DFT results

According to DFT-PBEsol, W3TaB4 (space group Amm2, #38) ((100)-plane biaxial strain: +3%, cell clamped out of plane) has a density of states within about 0.2 eV of the Fermi level of 0.349 states/eV per atom, an energy relative to the unstrained cell of 43.27 meV/atom and a mean in-plane stress, positive in tension of 20.66 GPa.
At the MN12-SX level, Cu3Te6BrCl2 (space group P1, #1) (using the Au3Te6BrCl2 cell parameters) shows a calculated band gap of 0.0 eV.
According to DFT-PBEsol, RhNi4 (space group I4/mmm, #139) (remark: without LO-TO splitting) has a highest zone-center phonon of 283 cm-1.
At the DFT (LDA) level, CrPt4Ni3 (space group I4/mmm, #139) (-3.6% [001] uniaxial strain, lateral dimensions fixed) shows a density of states within about 0.2 eV of the Fermi level of 1.557 states/eV per atom, a spin polarisation near the Fermi level of 30.79 % and a largest spin moment on one atom of 1.707 μB.
At the DFT-r2SCAN level, double perovskite Ca2MgWO6 shows a volume of 12 Å³/atom. As measured, it has a volume of 11.60 Å³/atom (293 K, diffraction).
At the DFT (LDA) level, a sheet of Ti4Se3Te5 (on the lattice of Zr4Se3Te5) (remark: doubtful) shows a work function of 5.3 eV.
At the revTPSS level, La2Bi4O9 (space group C2) shows a calculated smallest direct gap of 1.791 eV.
At the WC level, Cu3SbS4 (space group P-43m) (-1% biaxial strain in the (110) plane) shows a density of states within about 0.2 eV of the Fermi level of 0.189 states/eV per atom.
At the rSCAN level, CoPS (space group P213) shows a calculated smallest direct gap of 1.731 eV.
At the PET-OMat-S (machine-learned potential) level, La2NiZnO6 (space group C2/m) shows a volume of 12 Å³/atom.
At the DFT-HSE06 level, Nb2MoReSe8 (space group P3m1, #156) ((0001) biaxial strain, ε = -3%) shows a density of states within about 0.4 eV of the Fermi level of 0.464 states/eV per atom.
At the DFT-r2SCAN level, IrBi2 (space group C2/m, #12) shows a volume of 27 Å³/atom.
At the DFT (LDA) level, Sc3Ag2In (space group P4/mmm, #123) shows a volume of 19 Å³/atom.
According to DFT (LDA), Na2InGaTe4 (space group Pmm2, #25) (remark: doubtful: it includes the strain energy of another functional's geometry) has an energy relative to the I-42m order of 4.067 meV/atom.
According to DFT-HSE06, In6WO12 (space group R-3, #148) ((11-20) biaxial strain, ε = -0.75%) has a calculated band gap of 3.8 eV.
According to BEEF-vdW, SrCu3O4 (space group Pm-3n, #223) (using the CaCu3O4 cell parameters) has a reflectance at 589 nm of 20.54 %, a refractive index at 589 nm of 1.662, an extinction coefficient at 589 nm of 1.131, a refractive index at 193 nm of 1.347 and an extinction coefficient at 193 nm of 0.896.
At the DFT-r2SCAN level, LaPtAu2 (space group C2/c, #15) (uniaxial strain ∥ [100]: +1.6%) shows a lattice constant a of 5.429 Å, a lattice constant b of 13.71 Å, a lattice constant c of 5.325 Å, a density of 13.90 g/cm³, a mean distance to the nearest neighbour of 2.813 Å and a shortest distance from Pt to its first shell of neighbours of 2.744 Å.
According to AM05, YAgAl (space group C2/m, #12) (remark: doubtful: it includes the strain energy of another functional's geometry) has a formation energy of -0.4 eV/atom.
According to DFT-PBEsol, CuAlF4 (space group P-43m, #215) (at a pressure of 4 GPa) has an electron effective mass of 0.52 m_e.
At the EAM (force field) level, Mo2Co5NiAl4 (space group I4/mmm) (remark: doubtful: it relaxed to a cell whose proportions differ from the given one's by over 8%) shows an elastic constant C44 of 71.48 GPa, a Poisson's ratio (Hill average) of 0.360, a longitudinal speed of sound in a polycrystal of 4.879 km/s, a transverse speed of sound in a polycrystal of 2.281 km/s and an elastic Debye temperature of 318.6 K.
At the DFT-PBEsol level, Ag2HfSSe2 (space group C2/m, #12) shows an onset of strong absorption (10 per μm) of 1.633 eV, a reflectance at 589 nm of 37.65 %, a refractive index at 589 nm of 3.883, an extinction coefficient at 589 nm of 1.032, a refractive index at 193 nm of 2.043 and an extinction coefficient at 193 nm of 1.713.
According to SevenNet-l3i5 (machine-learned potential), Cd2Hg2S3Te (space group Pmmm, #47) has a formation energy of -0.2 eV/atom.
According to DFT-r2SCAN, KF5 (space group I4_1/amd, #141) (remark: doubtful) has a hole mass (harmonic mean over directions) of 0.540 m_e.
At the PET-OMat-S (machine-learned potential) level, GaAl4P2As3 (space group R3m, #160) shows a volume of 22 Å³/atom.